PBEsol run on Si: the Si(001) surface with 4 Cl added and 2 Si removed, structure d3fc9b finished: total energy change from the initial state = 0.10 eV
r2SCAN run on cubic Ir7Al (Fm-3m) finished: heat of formation = -0.25 eV/atom
r2SCAN run on monoclinic Nb3Os2CuSn3 (Cc), (110) facet (remark: may be polar) finished: γ_surf = 1.92 J m⁻²
r2SCAN run on rhombohedral KInO2 (R-3m) finished: average volume per atom = 14.5 Å^3/atom
rev-vdW-DF2 run on orthorhombic NdTe2Se (Cmcm) finished: average volume per atom = 29.0 Å^3/atom; vs lab value: volume = 28.31 Å³/atom (diffraction)
r2SCAN run on tetragonal LaIrGa2Ge (I4mm) finished: magnetic moment per atom = 0.00 Bohr magnetons per atom
PBE run on Ba2CuS (P-3m1) finished: magnetic moment per atom = 0.00 Bohr magnetons per atom
r2SCAN run on CeNiSi2 (Cmcm) finished: heat of formation = -0.84 eV/atom
r2SCAN run on monoclinic Hg(HF)(AsF6)2 (P2_1/c) finished: crystal density = 4.27 g cm⁻³, decomposition energy (negative if stable) = -12 meV per atom, cohesive energy of the solid = 3.27 eV/atom
LDA (charged gate) run on hole-doped Cl/Si6/H (ε = +1.5%, p = 2.4×10¹³ cm⁻²) finished: Stark contribution to the band-gap shift = -33 meV, Vg = -3.04 V, capacitance-equivalent thickness t_CET = 1.50 nm
r2SCAN run on LaCuBiSb (P4/nmm) finished: heat of formation = -0.77 eV/atom
PBE-D3 run on CH4 adsorbed at the Ca site of MgO(001) under +2% strain finished: adsorbate–site distance = 3.04 Å, vacuum-level shift ΔE_vac = -0.18 eV
r2SCAN+rVV10 run on Cs2YbI2Br2 (I4/mmm) finished: heat of formation = -1.90 eV/atom
r2SCAN run on ZnO doped to 10^15.4 cm⁻³ with nitrogen and grown at 600 °C in 10^0 bar of hydrogen with the anion chemical potential a fraction 1 of the way from the anion-poor to the anion-rich limit (remark: hydrogen from H2 or its compound with the anion, whichever gives it the lower chemical potential; an upper limit) finished: log10 of the solid solubility limit in atoms/cm³ = 10.00
PBE run on triclinic Cs7Li2(PO4)2 (P-1) finished: magnetic moment per atom = 0.00 Bohr magnetons per atom
r2SCAN run on tetragonal Ta2RuPdSn2 (P-4m2) finished: magnetic moment per atom = 0.00 Bohr magnetons per atom